We ran HSE06 on monoclinic chromium tungsten oxide CrWO4 (space group C2/m) and found that its volume is 10.4 Å³ per atom.

When tetragonal intermetallic Ca3Pr5Zn4 (space group P4/mmm) is calculated with r2SCAN, the volume is 30.7 Å³ per atom.

When Sr2B6O11 (space group P-1) is calculated with r2SCAN+rVV10, the volume is 12.7 Å³ per atom.

We ran r2SCANh on alpha-bismuth niobate and found that its volume is 13.9 Å³ per atom. Experimentally, BiNbO4 (Pnna) has a volume of 13.83 Å³/atom (diffraction).

We ran r2SCAN+U+rVV10 on trigonal aluminum titanium chloride AlTiCl6 (space group P-31m) and found that its volume is 24.2 Å³ per atom.

When rhombohedral bismuth scandium sulfide BiScS3 (space group R3m) is calculated with vdW-DF-cx, the volume is 23.1 Å³ per atom.

When RhPO4 (space group Cmcm) is calculated with r2SCAN, the volume is 10.6 Å³ per atom.

When tetragonal silver gold antimonide Ag2AuSb (space group I4/mmm) is calculated with r2SCAN, the volume is 19.4 Å³ per atom.

We ran r2SCAN on ZrRhSn (space group P-62c) and found that its volume is 19.0 Å³ per atom.

When tetragonal titanium nickel zinc germanide Ti4Ni4Zn2Ge5 (space group I-4) is calculated with HSE06, the volume is 15.2 Å³ per atom.

We ran PBEsol on orthorhombic scandium hafnium nitride Sc5Hf2N7 (space group Immm) and found that its volume is 11.2 Å³ per atom.

When orthorhombic barium cadmium oxide BaCdO2 (space group Pnma) is calculated with HSE06, the volume is 16.9 Å³ per atom. As measured, BaCdO2 (Pnma) has a volume of 16.86 Å³/atom (diffraction).